tetragonal Zr4NiRu in No. 97
functional: DFT-r2SCAN
calculated E_gap: 0.00 eV

MgSiO3 in C2/m
functional: PET-OMAD-S+D3(BJ) (machine-learned potential)
remark: without LO-TO splitting
highest phonon wavenumber at q = 0 (without LO–TO splitting): 1037 1/cm
experiment: MgSiO3 (R-3): highest zone-centre phonon 802 cm⁻¹ (powder, 293 K, Raman spectroscopy)

rhombohedral SrPb3S4 in No. 166, +1% axial strain in the [1-100] direction
functional: Hartree-Fock+SOC
E(ε) − E(0): 0.626 meV atom⁻¹
uniaxial tensile stress (negative in compression): 0.695 GPa

Ca2FeCo3Si2P2 in C2, -1.2% biaxial strain in the (001) plane
functional: DFT-r2SCAN
remark: without LO-TO splitting
highest phonon wavenumber at q = 0 (without LO–TO splitting): 422 1/cm

LiLuTe2 in R-3m
functional: PET-MAD-S 1.6 (machine-learned potential)
elastic tensor component C44: 16.92 GPa
polycrystalline Poisson's ratio ν (Hill average): 0.238
isotropic aggregate VP: 3.149 km s⁻¹
polycrystalline transverse sound velocity: 1.847 km s⁻¹
ΘD (elastic): 202.4 K

tetragonal Cs3CdH5 in No. 140
functional: DFT-HSE06
calculated minimum direct band gap: 3.645 eV

Cs3TaO8 in I-42m
functional: DFT-PBEsol
compression modulus: 30 GPa

orthorhombic ordered Cd0.5Zn0.5O in No. 26
functional: evGW@r2SCAN
calculated minimum direct band gap: 1.200 eV